With evGW0@r2SCAN, we obtain for Ag4C4N4Te3S (space group Pm, No. 6) (under biaxial strain of +4.5% in the (001) plane) a calculated smallest direct gap of 3.065 eV and a median energy of the optical transitions of 6.876 eV.

Calculations on Ag2HgSiSTe3 (space group Cm) with HSE06 yield a calculated smallest direct gap of 1.121 eV and a hole mass (harmonic mean over directions) of 0.257 m_e.

Calculations on Hf2ZnSnO6 (space group R3, No. 146) with r2SCAN+rVV10 yield a calculated smallest direct gap of 3.619 eV.

Calculations on Zn5CdS5Se (space group P3m1, No. 156) with HLE17 yield a calculated smallest direct gap of 2.450 eV.

Calculations on Zr6N6TeS2 (space group P-31m, No. 162) with mBEEF yield a calculated smallest direct gap of 0.741 eV.

Calculations on La3AsS3 (space group P21/m) with GGA-PBEsol yield a calculated smallest direct gap of 0.159 eV.

Calculations on cobalt(III) oxyfluoride (CoOF) (space group P4_12_12, No. 92) (90° spiral spin structure) with HSE06 yield a calculated smallest direct gap of 1.894 eV, a largest spin moment on one atom of 1.759 μB and an energy relative to the parallel start of -15.98 meV per Co atom.

Calculations on tetragonal perovskite potassium metaniobate (+2% equibiaxial strain in (110), other strain components zero) with r²SCAN yield a calculated smallest direct gap of 2.730 eV.

With HSE06, we obtain for potassium hexafluorotantalate(V) (KTaF6) (space group R-3m, No. 166) a calculated smallest direct gap of 8.509 eV and a median energy of the optical transitions of 14.64 eV.

Calculations on TaLaN2O (space group Fmmm, No. 69) (starting from orthorhombic Fmmm) with AM05 yield a calculated smallest direct gap of 0.742 eV. In the lab, TaLaN2O (alloy, Imma) shows a band gap of 2.0 eV (optical measurement).

With DSH, we obtain for CH3N3O2S (space group P-1) a calculated smallest direct gap of 8.287 eV.

With r2SCAN0, we obtain for bismuth oxyselenide (Bi2O2Se) (space group I4/mmm, No. 139) (uniaxial strain ∥ [100]: -0.75%) a calculated smallest direct gap of 3.136 eV, an energy relative to the unstrained cell of 0.457 meV/atom and a uniaxial stress, positive in tension of -1.064 GPa.

Calculations on C10H6Cl2N2S2 (space group P-1, No. 2) (pressure: 2 GPa) with DD-r2SCANH yield a calculated smallest direct gap of 4.127 eV.

Calculations on dilithium oxide (Li2O) (space group Pnma, No. 62) (uniaxial strain ∥ [001]: -1.5%) with HSE06 yield a calculated smallest direct gap of 7.683 eV, a hole mass (harmonic mean over directions) of 1.441 m_e, an energy relative to the unstrained cell of 1.013 meV/atom and a uniaxial stress, positive in tension of -2.135 GPa.

With r²SCAN, we obtain for Cs2GeCl5Br (space group I4mm, No. 107) a calculated smallest direct gap of 2.204 eV.

With GGA-PBEsol, we obtain for silicon(IV) oxide (SiO2) (space group P2_12_12_1, No. 19) (+2% equibiaxial strain in (010), other strain components zero) a calculated smallest direct gap of 5.520 eV. Experiment gives unstrained SiO2 (P42/mnm) an optical gap of 8.75 eV (single crystal, 290 K, optical absorption threshold).

Calculations on alpha-tungsten(VI) chloride (pressure: 6 GPa) with LDA yield a calculated smallest direct gap of 1.262 eV.

With DSH, we obtain for C5H10CdN4O4S2 (space group P212121) (at 2 GPa) a calculated smallest direct gap of 6.848 eV.

Calculations on CdPb4S5 (space group I4, No. 79) with r²SCAN yield a calculated smallest direct gap of 1.326 eV.

Calculations on ZnCuAs (space group P6_3mc, No. 186) (under biaxial strain of -4.5% in the (11-20) plane) with HSE06 (remark: doubtful) yield a calculated smallest direct gap of 0.574 eV.

Calculations on CO2-III (space group Cmce) (at 6 GPa) with DD-RSH-CAM yield a calculated smallest direct gap of 12.85 eV.

With HSE06, we obtain for Sn3Pb4S7 (space group Imm2, No. 44) a calculated smallest direct gap of 0.215 eV.

With HSE06, we obtain for Pt3NiO8 (space group P-3m1, No. 164) (+2.25% equibiaxial strain in (0001), other strain components zero) a calculated smallest direct gap of 2.022 eV.

With HSE06, we obtain for Bi2SrO6 (space group P-31m, No. 162) (pressure: 2.5 GPa) a calculated smallest direct gap of 3.092 eV and a hole mass (harmonic mean over directions) of 4.253 m_e.